First-principles data

Calculations on As2FeNaO7 (P2_1/c) with r2SCAN+U yield a mean atomic volume of 12.9 Å³/atom. With r²SCAN, we obtain for ordered TaTe0.5S1.5 (Imm2) a mean atomic volume of 23.0 Å³/atom. Calculations on Cu7Ge3 (C2/m) with r²SCAN yield a mean atomic volume of 12.8 Å³/atom. With r2SCAN+rVV10, we obtain for Ge2LiTe3 (C2/m) a mean atomic volume of 28.5 Å³/atom. Calculations on Cu24NbSe32Ta7 (P-43m) with r2SCANh yield a mean atomic volume of 23.0 Å³/atom. Calculations on Ce2InO2 (I4/mmm) with r2SCAN+rVV10 yield a mean atomic volume of 21.5 Å³/atom. Calculations on Cu3SbTe4 (I-42m) with r2SCAN+rVV10 yield a mean atomic volume of 27.5 Å³/atom. When InMg (P4/mmm) is measured, the volume is 23.03 Å³/atom (diffraction). With r2SCAN+rVV10, we obtain for L10 InMg a mean atomic volume of 22.4 Å³/atom. Calculations on Co3LiO6 (C2/m) with r²SCAN yield a mean atomic volume of 9.7 Å³/atom. With r2SCAN+rVV10, we obtain for HfO4Sn (Cmmm) a mean atomic volume of 12.3 Å³/atom. With r²SCAN, we obtain for TaW4 (I4/m) a mean atomic volume of 16.2 Å³/atom. Measurements on EuGaSn (P63/mmc) find a volume of 26.69 Å³/atom (292 K, diffraction). With r²SCAN, we obtain for EuGaSn (P6_3/mmc) a mean atomic volume of 26.8 Å³/atom. Experiment gives BeO (P63mc) a volume of 6.90 Å³/atom (diffraction). With r2SCAN+rVV10, we obtain for BeO (Pm-3n) a mean atomic volume of 8.3 Å³/atom. Calculations on Cd16CTe16 (C2) (no spin) with r2SCAN+rVV10 yield a mean atomic volume of 33.7 Å³/atom. As measured, BaGe4O9 (P3) has a volume of 13.17 Å³/atom (diffraction). Calculations on BaGe4O9 (C2) with r²SCAN yield a mean atomic volume of 13.0 Å³/atom. With r²SCAN, we obtain for CoO32Se8Te7 (P1) a mean atomic volume of 15.6 Å³/atom. With HSE, we obtain for Al7CoGd8O24 (P-1) a mean atomic volume of 10.3 Å³/atom. Calculations on CaCrLaMoO6 (Pc) with r2SCAN+U yield a mean atomic volume of 12.0 Å³/atom. With r²SCAN, we obtain for Zn2SnGeP4 (I-4) a mean atomic volume of 21.2 Å³/atom. Experiment gives KNbO3 (Amm2) a volume of 12.94 Å³/atom (diffraction). With r2SCAN+rVV10, we obtain for KNbO3 (Amm2) a mean atomic volume of 12.9 Å³/atom. Calculations on Co7Nb8O48ScSr16 (Fm-3m) with HSE yield a mean atomic volume of 11.8 Å³/atom. Calculations on FeMnO6Ti2 (P1) with r²SCAN yield a mean atomic volume of 10.6 Å³/atom. Calculations on Hf3N4Zr2 (C2/m) with r²SCAN yield a mean atomic volume of 13.1 Å³/atom. Calculations on C32CdNi7O32 (R3) with r2SCAN+rVV10 yield a mean atomic volume of 16.5 Å³/atom. With HSE, we obtain for Rb2ZnGeTe4 (I-42m) a mean atomic volume of 35.3 Å³/atom. When Ba2O7Si2Zn (C2/c) is measured, the volume is 14.81 Å³/atom (293 K, diffraction). With r2SCAN+rVV10, we obtain for Ba2O7Si2Zn (C2/c) a mean atomic volume of 14.7 Å³/atom. With r²SCAN, we obtain for CdCu4S8Sn2Zn (P-42m) a mean atomic volume of 20.5 Å³/atom. With r²SCAN, we obtain for Sc32Mg16BO16 (R3m) (no spin) a mean atomic volume of 17.3 Å³/atom. Calculations on AuB4C16N16Zn (C2/m) with r2SCAN+rVV10 yield a mean atomic volume of 15.3 Å³/atom. With r²SCAN, we obtain for Cu2In2SeS3 (C2) a mean atomic volume of 22.0 Å³/atom. With r²SCAN, we obtain for Na3GeO3(NH2) (P-1) a mean atomic volume of 11.3 Å³/atom. With r2SCAN+U, we obtain for BiNiO3 (P-1) a mean atomic volume of 11.8 Å³/atom.